First-principles data

Q: What does r²SCAN give for LaFeCuAl5 (Imm2) (+4.5% shear strain between [001] and [010])?
A: The density of states N(E) averaged over approximately E_F ± 0.2 eV is 0.475 states/eV per atom, the total energy per atom referenced to zero strain is 5.975 meV per atom and the stress in shear is 2.437 GPa.

Q: What does PBEsol give for monoclinic Ir2NiCu2Al5 (Cm, No. 8)?
A: The density of states N(E) averaged over approximately E_F ± 0.2 eV is 0.400 states/eV per atom.

Task: estimate the LDA result for tetragonal MoB (uniaxial [001] strain of +2%).
Answer: density of states N(E) averaged over approximately E_F ± 0.2 eV 0.345 states/eV per atom

Q: What does PBEsol give for trigonal U2N2S (P-3m1, No. 164)?
A: The density of states N(E) averaged over approximately E_F ± 0.2 eV is 1.644 states/eV per atom, the spin polarisation of the electronic states near the Fermi level is 50.55 % and the highest spin magnetic moment among all atomic sites is 0.871 μB.
Experimentally, it has an ordered moment of 1.4 μB (for U, 4 K, neutron diffraction).

Q: What does LDA give for orthorhombic In2Te (Cmcm, No. 63)?
A: The density of states N(E) averaged over approximately E_F ± 0.2 eV is 0.424 states/eV per atom.

Q: What does LDA give for tetragonal PtRhNiAl3 (P4mm, No. 99) (uniaxial [110] strain of -2.4%)?
A: The density of states N(E) averaged over approximately E_F ± 0.2 eV is 0.328 states/eV per atom.

Task: estimate the r²SCAN result for Nb9Ir (C2/m).
Answer: density of states N(E) averaged over approximately E_F ± 0.2 eV 0.896 states/eV per atom

Q: What does r²SCAN+SOC give for hexagonal MoN (P63/mmc, No. 194) ((11-20) plane strained biaxially by -1.5%, remaining dimensions unchanged)?
A: The density of states N(E) averaged over approximately E_F ± 0.2 eV is 0.344 states/eV per atom.

Q: What does r²SCAN give for rhombohedral W5Al2C3 (R-3m, No. 166)?
A: The density of states N(E) averaged over approximately E_F ± 0.2 eV is 0.603 states/eV per atom.

Q: What does LAK give for MgScPt4Ga2 (Amm2)?
A: The density of states N(E) averaged over approximately E_F ± 0.2 eV is 0.315 states/eV per atom.

Q: What does GAM give for monoclinic W2Nb2C3 (C2/m, No. 12)?
A: The density of states N(E) averaged over approximately E_F ± 0.2 eV is 0.421 states/eV per atom.

Q: What does HSE06 give for W2Ru5 (R-3m) (-1.2% biaxial strain in the (0001) plane)?
A: The density of states N(E) averaged over approximately E_F ± 0.2 eV is 0.835 states/eV per atom, the total energy per atom referenced to zero strain is 8.229 meV per atom and the ⟨σ_∥⟩ (tension positive) is -8.018 GPa.

Task: estimate the HISS result for monoclinic HfAu4Cd (C2/m, No. 12) (at the lattice parameters of HfAu4Zn).
Answer: density of states N(E) averaged over approximately E_F ± 0.2 eV 0.236 states/eV per atom

Q: What does PBEsol give for rhombohedral PtNi2In4 (R-3m, No. 166)?
A: The density of states N(E) averaged over approximately E_F ± 0.2 eV is 0.554 states/eV per atom.

Task: estimate the TM result for ZnBiP (P3m1).
Answer: density of states N(E) averaged over approximately E_F ± 0.2 eV 0.368 states/eV per atom and average v_F 8.224 10⁵ m/s

Q: What does PBEsol+SOC give for monoclinic IrAgCu2 (P2/m, No. 10)?
A: The density of states N(E) averaged over approximately E_F ± 0.2 eV is 0.642 states/eV per atom.

Q: What does PBEsol give for tetragonal TiNiCo2 (P4/mmm, No. 123)?
A: The density of states N(E) averaged over approximately E_F ± 0.2 eV is 0.945 states/eV per atom, the average v_F is 2.384 10⁵ m/s, the spin polarisation of the electronic states near the Fermi level is -51.83 %, the highest spin magnetic moment among all atomic sites is 0.874 μB, the E_MAE (easy axis > 0) is 0.026 meV per atom and the K_MCA (> 0 for an easy axis) is 0.370 MJ/m³.

Task: estimate the WC result for hexagonal TiC (P63/mmc, No. 194).
Answer: density of states N(E) averaged over approximately E_F ± 0.2 eV 0.259 states/eV per atom, average v_F 4.300 10⁵ m/s and ΔE relative to the B1 phase 459.1 meV per atom

Q: What does PBEsol give for tetragonal CaPt2Au4 (I4/mmm, No. 139) (uniaxial [110] strain of -2.4%)?
A: The density of states N(E) averaged over approximately E_F ± 0.2 eV is 0.391 states/eV per atom, the total energy per atom referenced to zero strain is 6.138 meV per atom and the σ (uniaxial, tension positive) is -4.667 GPa.

Q: What does r²SCAN give for monoclinic ZrPd2NiSi4 (Pm, No. 6)?
A: The density of states N(E) averaged over approximately E_F ± 0.2 eV is 0.348 states/eV per atom.

Task: estimate the SCAN+rVV10 result for tetragonal Fe6InSb (P4/mmm, No. 123).
Answer: density of states N(E) averaged over approximately E_F ± 0.2 eV 0.434 states/eV per atom, spin polarisation of the electronic states near the Fermi level -19.94 % and highest spin magnetic moment among all atomic sites 2.781 μB

Task: estimate the r²SCAN+rVV10 result for orthorhombic Ge3Se2S (Amm2, No. 38).
Answer: density of states N(E) averaged over approximately E_F ± 0.2 eV 0.068 states/eV per atom

Q: What does optB88-vdW give for tetragonal CuSiP2 (I-42d, No. 122)?
A: The density of states N(E) averaged over approximately E_F ± 0.2 eV is 0.566 states/eV per atom.

Q: What does LDA give for tetragonal Ca2CrO4 (I4/mmm, No. 139) (+4.5% shear deformation between [110] and [001])?
A: The density of states N(E) averaged over approximately E_F ± 0.2 eV is 0.332 states/eV per atom, the spin polarisation of the electronic states near the Fermi level is 85.01 % and the highest spin magnetic moment among all atomic sites is 1.584 μB.